| compound | symmetry | system | method | result | observed |
|---|---|---|---|---|---|
| alpha-gallium(III) oxide | No. 167 | - | PET-OMAD-S (machine-learned potential) | single-crystal elastic constant C44 78.08 GPa; Poisson's ratio (Voigt–Reuss–Hill average) 0.309; vL (polycrystal) 7.231 km s⁻¹; vt (polycrystal) 3.802 km s⁻¹; Debye temperature (elastic) 593.1 K | Ga2O3 (C2/m): Poisson's ratio 0.31 (single crystal, resonant ultrasound spectroscopy), Debye temperature 562 K (single crystal, from elastic constants measured by resonant ultrasound spectroscopy) |
| InAl2P2As | P3m1 | - | PET-OMAD-S (machine-learned potential) | single-crystal elastic constant C44 29.80 GPa; Poisson's ratio (Voigt–Reuss–Hill average) 0.296; Vickers hardness HV from an empirical formula 5.098 GPa; vL (polycrystal) 5.603 km s⁻¹; vt (polycrystal) 3.016 km s⁻¹; Debye temperature (elastic) 353.6 K | - |
| tetragonal hafnium silicate (HfSiO4) | No. 141 | at a pressure of 12 GPa | PET-OMAD-S (machine-learned potential) | single-crystal elastic constant C44 117.0 GPa; Poisson's ratio (Voigt–Reuss–Hill average) 0.319; vL (polycrystal) 7.706 km s⁻¹; vt (polycrystal) 3.974 km s⁻¹; Debye temperature (elastic) 610.8 K | - |
| matlockite-type PbFBr | - | - | PET-OMAD-S (machine-learned potential) | single-crystal elastic constant C44 18.50 GPa; Poisson's ratio (Voigt–Reuss–Hill average) 0.329; vL (polycrystal) 2.884 km s⁻¹; vt (polycrystal) 1.457 km s⁻¹; Debye temperature (elastic) 174.3 K | - |